First-principles data

Boltzmann equation in the hybrid HSE06 gives LiHf4TiCo5Sb4Te2 (P3m1) (temperature: 300) (remark: k-mesh untested) a mean lattice thermal conductivity at 300 K by the Boltzmann equation in HSE06 of 3.76 W/(m K), a lattice thermal conductivity in HSE06 at 300 K in the worst direction of 0.57 W/(m K) and a ratio of the lattice thermal conductivity in HSE06 at 300 K in the best direction to that in the worst of 9.4. Boltzmann equation in the hybrid HSE06 gives praseodymium oxysulphide (Pr2O2S) (P-3m1) (temperature: 300) a mean lattice thermal conductivity at 300 K by the Boltzmann equation in HSE06 of 13.11 W/(m K), a lattice thermal conductivity in its worst direction at 300 K by the Boltzmann equation in HSE06 of 9.78 W/(m K), a ratio of the best direction's lattice thermal conductivity to the worst's at 300 K by the Boltzmann equation in HSE06 of 1.51, a mean width of the phonons, as a share of their frequency, at 300 K by the Boltzmann equation in HSE06 of 1.30 % and a share of the lattice thermal conductivity that is tunnelling between modes at 300 K by the Boltzmann equation in HSE06 of 1.00 %. Boltzmann equation in the hybrid HSE06 predicts that LaAuSn (F-43m) (temperature: 300) has a mean lattice thermal conductivity at 300 K by the Boltzmann equation in HSE06 of 3.06 W/(m K), a lattice thermal conductivity in its worst direction at 300 K by the Boltzmann equation in HSE06 of 3.06 W/(m K), a ratio of the best direction's lattice thermal conductivity to the worst's at 300 K by the Boltzmann equation in HSE06 of 1.00, a mean width of the phonons, as a share of their frequency, in HSE06 at 300 K of 1.8 % and a share of the lattice thermal conductivity that is tunnelling between modes at 300 K by the Boltzmann equation in HSE06 of 1.62 %. Boltzmann equation in the hybrid HSE06 gives BeB2ON2 (Cmc21) (temperature: 300, grain: 20) a mean lattice thermal conductivity at 300 K by the Boltzmann equation in HSE06 of 183.25 W/(m K), a lattice thermal conductivity in its worst direction at 300 K by the Boltzmann equation in HSE06 of 138.10 W/(m K), a ratio of the best direction's lattice thermal conductivity to the worst's at 300 K by the Boltzmann equation in HSE06 of 1.50, a mean width of the phonons, as a share of their frequency, at 300 K by the Boltzmann equation in HSE06 of 0.17 %, a share of the lattice thermal conductivity that is tunnelling between modes at 300 K by the Boltzmann equation in HSE06 of 0.21 % and a mean lattice thermal conductivity in HSE06 at 300 K in grains of 20 nm of 31.2 W/(m K). In experiments on AlSb (F-43m), the thermal conductivity is 60 W/(m K) (sphalerite, 300 K). Boltzmann equation in the hybrid HSE06 predicts that aluminium antimonide (AlSb) (F-43m) (temperature: 300) has a mean lattice thermal conductivity at 300 K by the Boltzmann equation in HSE06 of 60.69 W/(m K), a lattice thermal conductivity in its worst direction at 300 K by the Boltzmann equation in HSE06 of 60.69 W/(m K), a ratio of the best direction's lattice thermal conductivity to the worst's at 300 K by the Boltzmann equation in HSE06 of 1.00, a mean width of the phonons, as a share of their frequency, at 300 K by the Boltzmann equation in HSE06 of 0.16 % and a share of the lattice thermal conductivity that is tunnelling between modes at 300 K by the Boltzmann equation in HSE06 of 0.40 %. In the lab, ZnAl2O4 (Fd-3m) shows a thermal conductivity of 27.3 W/(m K) (ceramic, 97.0% dense, xenon flash). Boltzmann equation in the hybrid HSE06 predicts that ZnAl2O4 spinel (Fd-3m) (temperature: 300) has a mean lattice thermal conductivity at 300 K by the Boltzmann equation in HSE06 of 29.38 W/(m K), a lattice thermal conductivity in HSE06 at 300 K in the worst direction of 29.4 W/(m K), a ratio of the best direction's lattice thermal conductivity to the worst's at 300 K by the Boltzmann equation in HSE06 of 1.00, a mean width of the phonons, as a share of their frequency, at 300 K by the Boltzmann equation in HSE06 of 0.82 % and a share of the lattice thermal conductivity that is tunnelling between modes at 300 K by the Boltzmann equation in HSE06 of 3.37 %. In experiments on CuInS2 (I-42d), the thermal conductivity is 0.037 W/(cm K) (chalcopyrite). Boltzmann equation in the hybrid HSE06 predicts that chalcopyrite copper indium disulfide (temperature: 300) has a mean lattice thermal conductivity at 300 K by the Boltzmann equation in HSE06 of 8.92 W/(m K), a lattice thermal conductivity in its worst direction at 300 K by the Boltzmann equation in HSE06 of 8.62 W/(m K), a ratio of the best direction's lattice thermal conductivity to the worst's at 300 K by the Boltzmann equation in HSE06 of 1.11, a mean width of the phonons, as a share of their frequency, in HSE06 at 300 K of 1.9 % and a share of the lattice thermal conductivity that is tunnelling between modes at 300 K by the Boltzmann equation in HSE06 of 1.56 %. Boltzmann equation in the hybrid HSE06+D3 predicts that HfSi2As2S2 (P-3m1) (temperature: 300) has a mean lattice thermal conductivity at 300 K by the Boltzmann equation in HSE06 of 25.81 W/(m K), a lattice thermal conductivity in its worst direction at 300 K by the Boltzmann equation in HSE06 of 2.10 W/(m K), a ratio of the best direction's lattice thermal conductivity to the worst's at 300 K by the Boltzmann equation in HSE06 of 17.93, a mean width of the phonons, as a share of their frequency, at 300 K by the Boltzmann equation in HSE06 of 1.08 % and a share of the lattice thermal conductivity that is tunnelling between modes at 300 K by the Boltzmann equation in HSE06 of 0.25 %. When KTaO3 (Pm-3m) is measured, the thermal conductivity is 13.1 W/(m K) (300 K). Boltzmann equation in the hybrid HSE06 predicts that potassium tantalum oxide (KTaO3) (Pm-3m) (temperature: 300) has a mean lattice thermal conductivity at 300 K by the Boltzmann equation in HSE06 of 6.58 W/(m K), a lattice thermal conductivity in its worst direction at 300 K by the Boltzmann equation in HSE06 of 6.58 W/(m K), a ratio of the best direction's lattice thermal conductivity to the worst's at 300 K by the Boltzmann equation in HSE06 of 1.00, a mean width of the phonons, as a share of their frequency, at 300 K by the Boltzmann equation in HSE06 of 4.68 % and a share of the lattice thermal conductivity that is tunnelling between modes at 300 K by the Boltzmann equation in HSE06 of 9.91 %. Boltzmann equation in the hybrid HSE06 predicts that Rh2WO6 (P-31m) (temperature: 300) has a mean lattice thermal conductivity at 300 K by the Boltzmann equation in HSE06 of 32.85 W/(m K), a lattice thermal conductivity in its worst direction at 300 K by the Boltzmann equation in HSE06 of 28.72 W/(m K), a ratio of the best direction's lattice thermal conductivity to the worst's at 300 K by the Boltzmann equation in HSE06 of 1.22, a mean width of the phonons, as a share of their frequency, at 300 K by the Boltzmann equation in HSE06 of 0.90 % and a share of the lattice thermal conductivity that is tunnelling between modes at 300 K by the Boltzmann equation in HSE06 of 1.00 %. Boltzmann equation in the hybrid HSE06 gives wurtzite BeS (P63mc) (temperature: 300) a mean lattice thermal conductivity at 300 K by the Boltzmann equation in HSE06 of 133.88 W/(m K), a lattice thermal conductivity in its worst direction at 300 K by the Boltzmann equation in HSE06 of 128.86 W/(m K), a ratio of the best direction's lattice thermal conductivity to the worst's at 300 K by the Boltzmann equation in HSE06 of 1.06, a mean width of the phonons, as a share of their frequency, at 300 K by the Boltzmann equation in HSE06 of 0.32 % and a share of the lattice thermal conductivity that is tunnelling between modes at 300 K by the Boltzmann equation in HSE06 of 0.03 %. Boltzmann equation in the hybrid HSE06 gives SrCeCu2O4 (P2/m) (temperature: 300, grain: 50) a mean lattice thermal conductivity at 300 K by the Boltzmann equation in HSE06 of 12.17 W/(m K), a lattice thermal conductivity in its worst direction at 300 K by the Boltzmann equation in HSE06 of 9.00 W/(m K), a ratio of the best direction's lattice thermal conductivity to the worst's at 300 K by the Boltzmann equation in HSE06 of 1.99, a mean width of the phonons, as a share of their frequency, at 300 K by the Boltzmann equation in HSE06 of 2.16 %, a share of the lattice thermal conductivity that is tunnelling between modes at 300 K by the Boltzmann equation in HSE06 of 1.48 % and a mean lattice thermal conductivity in HSE06 at 300 K in grains of 50 nm of 4.9 W/(m K). Boltzmann equation in the hybrid HSE06 predicts that YCuO3 (Pnma) (temperature: 300) has a mean lattice thermal conductivity at 300 K by the Boltzmann equation in HSE06 of 8.52 W/(m K), a lattice thermal conductivity in HSE06 at 300 K in the worst direction of 5.23 W/(m K), a ratio of the lattice thermal conductivity in HSE06 at 300 K in the best direction to that in the worst of 2.4, a mean width of the phonons, as a share of their frequency, in HSE06 at 300 K of 1.4 % and a share of the lattice thermal conductivity that is tunnelling between modes at 300 K by the Boltzmann equation in HSE06 of 4.20 %. In experiments on MgO (Fm-3m), the thermal conductivity is 37.7 W/(m K) (cubic, 311 K). Boltzmann equation in the hybrid HSE06 predicts that periclase (magnesium monoxide) (temperature: 300, grain: 1) has a mean lattice thermal conductivity at 300 K by the Boltzmann equation in HSE06 of 54.38 W/(m K), a lattice thermal conductivity in its worst direction at 300 K by the Boltzmann equation in HSE06 of 54.38 W/(m K), a ratio of the best direction's lattice thermal conductivity to the worst's at 300 K by the Boltzmann equation in HSE06 of 1.00, a mean width of the phonons, as a share of their frequency, at 300 K by the Boltzmann equation in HSE06 of 0.80 %, a share of the lattice thermal conductivity that is tunnelling between modes at 300 K by the Boltzmann equation in HSE06 of 0.00 % and a mean lattice thermal conductivity in grains of 1 nm at 300 K by the Boltzmann equation in HSE06 of 2.84 W/(m K). Boltzmann equation in the hybrid HSE06 gives calcite-type gallium orthoborate (temperature: 300) a mean lattice thermal conductivity at 300 K by the Boltzmann equation in HSE06 of 15.62 W/(m K), a lattice thermal conductivity in HSE06 at 300 K in the worst direction of 15.5 W/(m K), a ratio of the best direction's lattice thermal conductivity to the worst's at 300 K by the Boltzmann equation in HSE06 of 1.02, a mean width of the phonons, as a share of their frequency, at 300 K by the Boltzmann equation in HSE06 of 1.16 % and a share of the lattice thermal conductivity that is tunnelling between modes at 300 K by the Boltzmann equation in HSE06 of 2.58 %. Boltzmann equation in the hybrid HSE06 predicts that ordered BeSe0.2S0.8 (I-4m2) (temperature: 300) has a mean lattice thermal conductivity at 300 K by the Boltzmann equation in HSE06 of 78.23 W/(m K), a lattice thermal conductivity in its worst direction at 300 K by the Boltzmann equation in HSE06 of 42.77 W/(m K), a ratio of the best direction's lattice thermal conductivity to the worst's at 300 K by the Boltzmann equation in HSE06 of 2.24, a mean width of the phonons, as a share of their frequency, at 300 K by the Boltzmann equation in HSE06 of 0.29 % and a share of the lattice thermal conductivity that is tunnelling between modes at 300 K by the Boltzmann equation in HSE06 of 0.24 %.